Crystal & Symmetry & System & Method & Remark & Theoretical band gap Eg [eV] & experiment \\
\hline
AuSbSe2 & P3m1 & - & revTPSS & - & 0.00 & - \\
Ga4AlAs2Sb3 & R3m & - & r²SCAN & - & 0.00 & - \\
Ca2TiSnO6 & P4/mmm & at 12 GPa & GGA-PBEsol & - & 1.99 & - \\
fluorite-type SrCl2 & Fm-3m & strained +1.5% in shear between [110] and [001] & GGA-PBEsol & - & 5.04 & unstrained SrCl2 (Fm-3m): band gap = 7.5 eV \\
LiMoP2O8 & P21/c & -3% uniaxial strain along [100] & GGA-PBE & - & 0.20 & - \\
ScNbO4 & P-4m2 & at 5 GPa & LAK & - & 2.28 & ScNbO4 (monoclinic wolframite-type, P2/c) at ambient pressure: band gap = 4.8 eV (powder, UV-vis diffuse reflectance) \\
TiNbGe2Si2 & C2 & biaxially strained by -1.6% in the (100) plane & r²SCAN & - & 0.00 & - \\
Ti2GaAl & Cmmm & - & r²SCAN & - & 0.00 & - \\
Hf5Nb & Pmm2 & on the lattice of Ti5Nb & GGA-PBE & - & 0.00 & - \\
CoIrNiSi6 & P3m1 & - & revTPSS & - & 0.00 & - \\
Cs2CrS2 & Ibam & - & GGA-PBEsol & - & 0.00 & - \\
CdV2O6 & Fm-3m & - & LDA & doubtful: the gap is so narrow that the bands may be crossed or inverted & 0.03 & - \\
6R-TaS2 & R3m & input structure: variant 2 in space group R3m & LDA & - & 0.00 & - \\
wurtzite MgTe & P63mc & -3% biaxial strain in the (10-10) plane & HSE06@PBE & - & 3.14 & unstrained MgTe (β, wurtzite, P63mc): band gap = 3.49 eV (direct) \\
BiSb3Si4O14 & R-3m & - & GGA-PBE & - & 1.96 & - \\
Ga3Sc2AlPN5 & P3 & biaxially strained by +4.5% in the (11-20) plane & GW (G0W0 from PBE) & - & 2.98 & - \\
Tl2AlGaSSe3 & P3m1 & - & LDA & - & 0.00 & - \\
Pb2SnTiO6 & Fm-3m & - & HSE03 & - & 3.96 & - \\
ScZnAlO4 & R3m & biaxially strained by -1% in the (0001) plane & HSE06+D3(BJ)-ATM & - & 5.10 & - \\
Mg2SnSiO6 & R3 & - & PBE0@PBE & - & 5.83 & - \\
HgCdSe2 & P6_3mc & cell parameters taken from HgZnSe2 & GGA-PBEsol & - & 0.00 & - \\
In2Ga3As5 & R3m & biaxially strained by +2% in the (0001) plane & r²SCAN & - & 0.22 & Ga0.6In0.4As (alloy, F-43m): band gap = 0.9 eV (polycrystal, direct, n-type, extrapolated to 0 K, optical absorption) \\
HfZrS4 & P-4m2 & - & GGA-PBE & - & 0.83 & - \\
Al4B4N7Sb & Pmm2 & - & LDA & - & 0.00 & - \\